First-principles data

At the AM05 level, Na2LiCe3S6 (C2/m) shows a largest spin moment on one atom of 0.911 μB. At the HSE06 level, Sr3CdIn2 (P4/mmm) shows a volume of 34 Å³ per atom. At the r2SCAN level, Ca3Ag2Zn (Cmmm) shows a lattice constant a of 5.186 Å, a lattice constant b of 15.62 Å, a lattice constant c of 3.677 Å, a density of 4.477 g/cm³ and a mean distance to the nearest neighbour of 3.176 Å. At the PET-MAD-S 1.6 (machine-learned potential) level, Ag3AuSe2 (R32) (+1% uniaxial strain along [11-20]) shows a lowest optical phonon at the zone centre (negative if imaginary) of 49.50 cm⁻¹. According to r2SCAN+rVV10, rhombohedral BN (at 3 gigapascals) (remark: doubtful) has a lattice thermal conductivity along the c axis at 300 K of 23.17 W/(m K). In experiments on BN (P63/mmc) at ambient pressure, the thermal conductivity is 3.3 W/(m K) (along c, 295 K, thermoreflectance). According to HSE06, Ba2HfMnO6 (Fm-3m) (remark: not the ground state) has a formation energy of -2.8 eV per atom. According to PBEsol, cubic spinel CdIn2O4 (+1% isotropic strain within the (110) plane) has a lowest optical phonon at the zone centre (negative if imaginary) of 80.37 cm⁻¹. According to HSE06, Y2BiO2 (I4/mmm) (+2.4% isotropic strain within the (100) plane) (remark: doubtful) has an energy relative to the unstrained cell of 7.999 meV/atom. According to HSE06, Ca3Nb2O8 (R-3m) has a lowest optical phonon at the zone centre (negative if imaginary) of -69.49 cm⁻¹. At the PBEsol level, Be2CdZnS4 (P3m1) shows an elastic constant C13 of 47.38 GPa, an elastic constant C33 of 185.4 GPa, an elastic constant C44 of 27.62 GPa, a Poisson's ratio (Hill average) of 0.306, a longitudinal speed of sound in a polycrystal of 5.734 km/s and a transverse speed of sound in a polycrystal of 3.034 km/s. According to PET-OMat-S (machine-learned potential), FeSi-type RuGe (uniaxially strained by -3% along [001]) has a volume of 15 Å³ per atom. At the evGW@r2SCAN level, In3Al4SbAs6 (Cm) shows a theoretical band gap of 1.4 eV. According to WC, CsIn4I5 (I4/m) has a theoretical smallest direct gap of 1.862 eV. At the PBEsol level, Fe2RuIn3 (P4/mmm) shows an elastic constant C13 of 124.2 GPa, an elastic constant C33 of 205.0 GPa, an elastic constant C44 of 71.21 GPa, a largest spin moment on one atom of 2.080 μB, a Poisson's ratio (Hill average) of 0.330 and a longitudinal speed of sound in a polycrystal of 4.355 km/s. According to LDA, Pb2CdI6 (P-31m) (at 3 gigapascals) has a volume of 33 Å³ per atom. At the HSE06 level, rutile-type ZrO2 (at 2 gigapascals) shows a theoretical smallest direct gap of 5.189 eV. In the lab, ZrO2 (monoclinic, P21/c) at ambient pressure shows a smallest direct gap of 5.3 eV (electron energy loss spectroscopy). According to r2SCAN, Ba3Sc2Cu2O5Te2 (I4/mmm) has a volume of 19 Å³ per atom. According to r2SCAN+D4+SOC, Hg4Zn2SeTe5 (Cm) (remark: doubtful: it includes the strain energy of another functional's geometry) has a formation energy of -0.3 eV per atom. According to PBEsol, CdCN2 (R-3m) (+1.2% [11-20]/[1-100] shear strain) has an energy relative to the unstrained cell of 0.171 meV/atom and a shear stress of 0.349 GPa. At the EAM (force field) level, Ni2Co3Pd (P-6m2) ((11-20) in-plane biaxial strain of -1.5%, no out-of-plane cell relaxation) shows a lowest optical phonon at the zone centre (negative if imaginary) of 58.87 cm⁻¹. According to r2SCAN, NaICl (P1) (remark: without LO-TO splitting) has a highest zone-center phonon frequency of 284 cm⁻¹. At the HSE06 level, Y2ZnNi3 (R-3m) shows an elastic constant C33 of 191.0 GPa, an elastic constant C44 of 20.37 GPa, a Poisson's ratio (Hill average) of 0.337, a longitudinal speed of sound in a polycrystal of 4.625 km/s, a transverse speed of sound in a polycrystal of 2.293 km/s and an elastic Debye temperature of 303.0 K. According to PBEsol, GaAl5N4P2 (P3m1) has a theoretical band gap of 0.0 eV. According to r2SCAN, Cs2CaH4 (I4/mmm) (remark: without LO-TO splitting) has a highest zone-center phonon frequency of 1038 cm⁻¹.